Calculated properties

Crystal, Space group, System, experiment, Functional, Remark, Result
Ba2HfZrP4, P4mm, -1% biaxial strain in the (001) plane, -, PET-OMAD-S (machine-learned potential), -, "elastic strain energy 2.361 meV/atom; average in-plane normal stress (+ tensile, − compressive) -1.395 GPa"
hafnium nitride, #194, ε_biax = +1% in the (0001) plane, -, GGA-PBE, -, "Fermi-level density of states 0.274 states/eV per atom; elastic strain energy 4.230 meV/atom; average in-plane normal stress (+ tensile, − compressive) 6.000 GPa"
ScBiO2Te, #107, -, -, MACE-MPA-0 (machine-learned potential), -, elastic constant C44 10.95 GPa; Poisson's ratio νH in the Hill approximation 0.348; polycrystalline longitudinal elastic wave velocity vl 3.934 km s⁻¹; transverse wave speed cT in a polycrystalline solid 1.899 km s⁻¹; Debye temperature (elastic) 240.0 K
lanthanum tantalate, #15, -, "LaTaO4 (P21/c): highest zone-centre phonon = 832 cm⁻¹ (polycrystal, 97.5% dense, infrared reflectivity fit)", GGA-PBEsol, without LO-TO splitting, ω_max(Γ) 784 cm-1
Cs3Bi7Se12, #8, -, -, HSE06@PBE, -, calculated smallest direct gap 1.049 eV
indium fluoride, #221, "-3.6% biaxial strain in (001), no Poisson relaxation", -, DFT-LDA, -, electron band mass 0.42 m0
Au2Bi5, #139, at 8 GPa, -, DFT-LDA, -, calculated band gap 0.0 eV
3C-SiC, F-43m, -, volume = 10.35 Å³/atom (diffraction), GGA-PBEsol, -, average volume per atom 10 Å³/atom
TaV2CN2, Amm2, -0.8% biaxial strain in the (001) plane, -, DFT-LDA, -, mean density of states in a window of roughly ±0.2 eV centred on EF 0.587 states/eV per atom
KBr, Fm-3m, on the lattice of KI, "unstrained KBr (Fm-3m): transverse speed of sound = 1.7 km/s (at 298 K); unstrained KBr (rock salt, Fm-3m): longitudinal speed of sound = 3.051 km/s (single crystal, 300 K, Hill average of single-crystal constants, ultrasonic pulse), Debye temperature = 177 K", SevenNet-0 (machine-learned potential), -, polycrystalline longitudinal elastic wave velocity vl 1.817 km s⁻¹; transverse wave speed cT in a polycrystalline solid 0.986 km s⁻¹; Debye temperature (elastic) 90.97 K
B-tantala, #15, shear strain of +6.75% between the [001] and [010] directions, unstrained Ta2O5 (phase not stated): band gap = 4.2 eV (300 K), HSE06@PBE, -, calculated band gap 5.0 eV
ordered Sr0.5Ca0.5SnO3, #123, -, -, CHGNet 0.3.0 (machine-learned potential), without LO-TO splitting, ω_max(Γ) 732 cm-1
CaZn2AsBi, #156, -, -, DFT-LDA, -, average volume per atom 23 Å³/atom
Ir5Ni3Ge4, #25, -, -, vdW-DF, -, mean density of states in a window of roughly ±0.4 eV centred on EF 0.581 states/eV per atom
LaZn3Si2, #191, -, -, PET-MAD-S 1.6 (machine-learned potential), -, elastic constant C44 21.48 GPa
MnCo2Nb2O8, #15, -, -, PBE+U, -, maximum atom-resolved spin moment 4.610 μB
CdMnSeTe, R3m, -1% uniaxial strain along [0001], -, GGA-PBEsol, not the ground state, unit-cell parameter a 4.374 Å; lattice constant c 20.92 Å; D_calc 5.373 g/cm³; mean NN distance 2.619 Å; shortest Se nearest-neighbour distance 2.579 Å; longest Se bond length in the first coordination shell 2.628 Å
CrFeB8, #10, +3% strain applied along the [100] axis, -, SCAN, -, mean density of states in a window of roughly ±0.2 eV centred on EF 0.138 states/eV per atom
ordered HfGe0.5Si0.5O4, #65, -, -, GGA-PBE, -, compression modulus 223 GPa
Ti2YScO6, #156, -, -, vdW-DF, -, mean density of states in a window of roughly ±0.2 eV centred on EF 0.387 states/eV per atom; DOS spin polarization near EF 97.86 %; maximum atom-resolved spin moment 0.958 μB
Ge2NBr, #31, lattice fixed to that of Ge2NCl, -, HSE06@PBE, -, calculated smallest direct gap 1.294 eV
BaSr2Sn3O9, #123, -, -, r²SCAN, doubtful, harmonic mean of the directional hole effective masses 1.475 m0
CsKHfF6, #156, ε_biax = +1.2% in the (0001) plane, -, HSE06@PBE, -, calculated smallest direct gap 9.456 eV
ordered SnSi1.5Ge0.5C2, #160, -, -, rev-vdW-DF2, -, unit-cell parameter a 3.186 Å; lattice constant c 50.61 Å; D_calc 4.952 g/cm³; mean NN distance 2.024 Å